Computed values

We ran GGA-PBE on δ-TiH2 (Fm-3m) (+2% biaxial strain in the (001) plane, other dimensions held) and found that its resistivity times mean free path, ρλ (in the basal plane) is 11.65 10⁻¹⁶ Ω m², its resistivity times mean free path, ρλ (along c) is 13.34 10⁻¹⁶ Ω m², its energy relative to the unstrained cell is 4.382 meV/atom and its mean in-plane stress, positive in tension is 5.067 GPa.
When delafossite silver indium oxide (R-3m, no. 166) (ε_biax = +2.4% in the (0001) plane) is calculated with PET-MAD-S 1.6 (machine-learned potential), the mean lattice thermal conductivity at 300 K is 11.95 W/(m K), the lattice thermal conductivity across the c axis at 300 K is 10.69 W/(m K), the lattice thermal conductivity along the c axis at 300 K is 14.46 W/(m K) and the mean lattice thermal conductivity at 300 K with a single isotope of each element is 11.99 W/(m K).
We ran revPBE on BeCdSSe (P3m1) (-0.75% biaxial strain in the (0001) plane) and found that its mean electron mass is 0.17 m_e.
When TaVC2 (P-3m1) is calculated with MACE-MPA-0 (machine-learned potential), the volume is 10.6 Å³/atom.
We ran PET-OMAD-S (machine-learned potential) on D022 niobium trialuminide (I4/mmm, no. 139) and found that its volume is 15.7 Å³/atom.
When Ni3S2 (R32) is calculated with GGA-PBEsol, the density of states within about 0.2 eV of the Fermi level is 0.381 states/eV per atom.
When boron nitride (Fmm2, no. 42) (at a pressure of 1 GPa) is calculated with HSE06@PBE, the computed smallest direct gap is 5.905 eV. Measurements on BN (hexagonal (layered), P63/mmc) find a smallest direct gap of 6.42 eV (film, 300 K, photocurrent excitation spectroscopy).
We ran LDA on B2 IrAl (Pm-3m) (remark: without LO-TO splitting) and found that its top optical phonon is 296 cm-1.